| crystal | space group | system | functional | remark | result | experiment |
|---|---|---|---|---|---|---|
| ZnH2CdO2Cl2 | P3m1 | - | DFT-PBEsol | without LO-TO splitting | ω_max(Γ) 3576 cm-1 | - |
| TaMo5Ir2 | P-4m2 | - | vdW-DF | - | N(E) within ~0.2 eV of EF 1.125 states/eV per atom | - |
| NiSbO2 | C222_1 | - | DFT-r2SCAN | - | largest O–ligand distance in the first coordination shell 2.268 Å | - |
| VGe3S8 | Immm | - | DFT-HSE06 | not the ground state; doubtful | N(E) within ~0.4 eV of EF 0.182 states/eV per atom | - |
| CaBe2N2 | I4/mcm | - | PET-OMAD-S (machine-learned potential) | - | mean atomic volume 10.3 A^3/atom | volume = 10.64 Å³/atom (diffraction) |
| ordered Mg0.4Zn0.6Se | R3m | - | GW (G0W0 from r2SCAN) | - | calculated bandgap 2.96 eV | - |
| BiCuSeO | P4/nmm | at 6 GPa | DFT-r2SCAN | - | calculated direct band gap 0.945 eV | - |
| TaNb2Mo2Rh | I4mm | - | DFT-r2SCAN | - | mean atomic volume 16.5 A^3/atom | - |
| YNi3Al2 | Cmmm | - | DFT-r2SCAN | - | formation energy from the elements -0.59 eV/atom | - |
| Bi4O7 | P-1 | - | r2SCAN+D3(BJ)-ATM | without LO-TO splitting | ω_max(Γ) 656 cm-1 | - |
| Pb2NbO4 | I4/mmm | - | DFT-HSE06 | - | N(E) within ~0.2 eV of EF 0.351 states/eV per atom | - |
| SrPt2In2 | I4/mmm | - | DFT-r2SCAN | - | mean atomic volume 23.1 A^3/atom | - |
| Ba2AuTlO4 | P4/mmm | - | SCAN | - | N(E) within ~0.2 eV of EF 0.035 states/eV per atom | - |
| NbPd3 | Fmmm | - | DFT-r2SCAN | - | N(E) within ~0.4 eV of EF 0.476 states/eV per atom | - |
| ordered In0.75Ga0.25P0.75Sb0.25 | R3m | - | DFT-HSE06 | without LO-TO splitting | ω_max(Γ) 357 cm-1 | - |
| Ba3SrIn4N4 | I4mm | - | DFT-HSE06 | - | calculated bandgap 0.00 eV | - |